Simulation summary

CdHg4SSe4 (F222) by HSE06 → computed widest gap near the Fermi level 0.210 eV, computed gap between filled and empty levels 0.210 eV
Hf6InN(11-20) surface (R-3), 4.2 Å slab by PBEsol → work function 3.6 eV
Bi4V2O11 (P-1), neutral O vacancy defect (Va_O) (site 5 of 6), 34-atom supercell, referenced to the pure elements by r2SCAN+D3(BJ) (remark: doubtful: it includes the strain energy of another functional's geometry) → defect formation energy 3.8 eV
Hf2BTe (R-3m), neutral B vacancy defect (VB), 28-atom supercell, referenced to the pure elements by HSE06 (remark: doubtful: it includes the strain energy of another functional's geometry) → defect formation energy 2.5 eV
Pt2Ni3 (R-3m), Pd atom occupying a Pt lattice site (PdPt), substituted fraction x = 1/14 by PET-OMat-S (machine-learned potential) → substitution energy 0.2 eV
Ti4CO5(100) surface (C2/m), 12.2 Å slab by r2SCAN → computed band gap 0.0 eV
AgGaSeS (Pc) by HSE06 → computed band gap 1.9 eV; vs measured: AgGaSeS (alloy, I-42d): band gap = 2.33 eV (nanostructure, UV-vis absorption edge extrapolation)
ScHfIrRh (F-43m), Ag atom occupying a Rh lattice site (AgRh), substituted fraction x = 1/8 by MACE-MPA-0 (machine-learned potential) → substitution energy 1.8 eV
YRu2Zn2C (P4/mmm) by r2SCAN → density of states within about 0.4 eV of the Fermi level 0.445 states/eV per atom
Y3Te2S2(001) surface (C2/m), 21.5 Å slab by PET-OMat-S (machine-learned potential) → surface energy 0.3 J/m2
K2NiF6(110) surface (Fm-3m), 8.6 Å slab by HISS → computed smallest direct gap 5.312 eV
ZrCo2Zn (P4/mmm), neutral Zr on the Zn site (ZrZn), 32-atom supercell, referenced to the pure elements by OFR2 (remark: doubtful: it includes the strain energy of another functional's geometry) → defect formation energy 0.2 eV
MgZnSe2(010) surface (Pmc2_1), 7.1 Å slab by HSE06 → ionization energy 6.6 eV
Bi5SbSe3Te6, neutral Se on the Te site (SeTe) (site 4 of 6) in a sheet, 30-atom supercell, referenced to the pure elements by PBEsol → defect formation energy -0.2 eV
NbPd4(100) surface (I4/m), 9.4 Å slab by PBEsol → density of states within about 0.2 eV of the Fermi level 0.678 states/eV per atom
Sc2Ge3S3Te3 (R3m), Mg atom occupying a Sc lattice site (MgSc) (3-fold site), substituted fraction x = 1/6 by r2SCAN+rVV10 → density of states within about 0.4 eV of the Fermi level 0.124 states/eV per atom
Ni8Pd2Al5Ga (I4/mmm) by r2SCAN → density of states within about 0.4 eV of the Fermi level 0.404 states/eV per atom, energy of mixing from Ni4PdAl3 and Ni4PdGa3 in the P4/mmm structure -5.239 meV/atom
MgAgF4 (P2_1/c), neutral H in an interstitial position (H_i), periodic cell with 24 atoms by PBEsol → largest shift of a host atom 0.472 Å
Ca2YAu2AgIn3 (Amm2) by r2SCAN → lattice constant a 3.880 Å, lattice constant b 13.67 Å, lattice constant c 7.928 Å, density 8.020 g/cm³, mean distance to the nearest neighbour 2.944 Å, shortest distance between two atoms 2.843 Å
SrPtPoO6(11-20) surface (P312), 8.1 Å slab by rMS-RPBEl (remark: doubtful: it includes the strain energy of another functional's geometry) → surface energy 1.1 J/m2
NbW, (111) thin film, approx. thickness 7 Å, V instead of the outermost Nb by AM05 → work function 3.4 eV
La2PtSn2 (C2/m), (010) surface, 4.6 Å film by HSE06 → computed band gap 0.0 eV
SnGeSb4Te8 (Pm), neutral Te on the Sb site (TeSb) (site 2 of 4), periodic cell with 28 atoms by r2SCAN+D3(BJ) → mean outward shift of the defect site's first shell of neighbours 0.058 Å, largest shift of a host atom 0.175 Å
NbS2 (R3m), sheet, 1 layer by r2SCAN → density of states within about 0.2 eV of the Fermi level 0.622 states/eV per atom
La2NbO5 (I4/m), Fe atom occupying a Nb lattice site (FeNb), substituted fraction x = 1/4 by r2SCAN+rVV10 → substitution energy 2.7 eV
Zr3GeO8 (I-42m), Mg atom occupying a Zr lattice site (MgZr) (8-fold site), substituted fraction x = 1/6 by DD-PBE0 → computed widest gap near the Fermi level 4.597 eV, computed gap between filled and empty levels 0.000 eV, net spin moment of the cell 2 μB, largest spin moment on one atom 0.230 μB
Ni6Cu5Al (Immm), Ag atom occupying a Cu lattice site (AgCu) (site 3 of 3), substituted fraction x = 1/15 by r2SCAN → density of states within about 0.4 eV of the Fermi level 1.025 states/eV per atom
Hf4NbC5(100) surface (I4/m), 7.2 Å slab by r2SCAN → mean distance to the nearest neighbour 2.167 Å, distance between the film's outermost nuclei 6.558 Å, shortest distance between two atoms 2.066 Å
Ta2Pd (P4/nmm) by PET-MAD-S 1.6 (machine-learned potential) (remark: without LO-TO splitting) → top optical phonon 176 cm-1
Ir7Cd (Immm) by HSE06 → density of states within about 0.4 eV of the Fermi level 0.612 states/eV per atom
Cu2SnTe3(100) surface (Imm2), 6.5 Å slab by PET-OMat-S (machine-learned potential) → surface energy 0.3 J/m2
Zr2Pd9Ge (P4/mmm), Sc substituting for Zr, 1 in 4 by r2SCAN+rVV10+SOC (remark: doubtful: the average over energy may be far from the value at the Fermi level itself, and can even change the other way) → density of states within about 0.4 eV of the Fermi level 0.224 states/eV per atom